Calculated properties

r²SCAN predicts that Cs3OsF7 (space group P4/mbm) has a computed least direct gap of 0.70 eV and a computed band gap with spin-orbit coupling of 0.69 eV.

HSE06 gives 3R beta-CuSCN (space group R3m) a computed least direct gap of 3.77 eV and a computed band gap with spin-orbit coupling of 3.36 eV. When it is measured, the optical gap is 3.6 eV (β, p-type, absorption edge at 345 nm, diffuse reflectance). When CuSCN (rhombohedral beta-CuSCN, R3m) is measured, the smallest direct gap is 3.84 eV (film, UV-vis absorption).

HSE06 predicts that SrNi2F6 (space group P-31m) has a computed least direct gap of 6.34 eV.

HSE06 gives CuGa5O8 (space group F-43m) a computed least direct gap of 0.39 eV, a computed band gap with spin-orbit coupling of 0.28 eV and a computed least direct gap with spin-orbit coupling of 0.30 eV.

HSE06 predicts that Li2YScPd2Sn2 (space group P-4m2) has a computed least direct gap of 0.63 eV, a computed band gap with spin-orbit coupling of 0.38 eV and a computed least direct gap with spin-orbit coupling of 0.61 eV.

HSE06 predicts that Rb3Pb2US6 (space group C2/m) has a computed least direct gap of 2.24 eV.

HSE06 gives K3Ta3O6(BO3)2 (space group P-62m) a computed least direct gap of 4.39 eV, a computed band gap with spin-orbit coupling of 4.21 eV and a computed least direct gap with spin-orbit coupling of 4.37 eV. In the lab, K3Ta3O6(BO3)2 (P-62m) shows a band gap of 4.0 eV (powder, polymerisable complex gel synthesis) and a band gap of 4.0 eV (tungsten bronze).

r2SCAN+rVV10 gives C8H6MoO3 (space group P2_1/c) a computed least direct gap of 3.68 eV.

r2SCAN+rVV10 predicts that SrYBr5 (space group P2_1/m) has a computed least direct gap of 3.42 eV.

HSE06 gives Ag2AsPSe4 (space group P1) a computed least direct gap of 2.30 eV and a computed band gap with spin-orbit coupling of 2.14 eV.

HSE06 gives Ca2Ta2O7 (space group P21) a computed least direct gap of 4.95 eV, a computed band gap with spin-orbit coupling of 4.88 eV and a computed least direct gap with spin-orbit coupling of 4.90 eV.

HSE06 gives Y3Sc2Al3O12 (space group Ia-3d) a computed least direct gap of 6.11 eV and a computed band gap with spin-orbit coupling of 6.11 eV. Experiment gives Y3Sc2Al3O12 (Ia-3d) a band gap of 6.0 eV (garnet, 298 K).

HSE06 gives huntite-type TbFe3(BO3)4 (remark: 4f levels left out) a computed least direct gap of 3.78 eV.

r²SCAN predicts that rhombohedral EuOF has a computed least direct gap of 0.42 eV.

r2SCAN+rVV10 gives Na3CeCl7 (space group Cm) a computed least direct gap of 1.02 eV.

HSE06 gives Cs2USe3 (space group Cmcm) a computed least direct gap of 2.62 eV.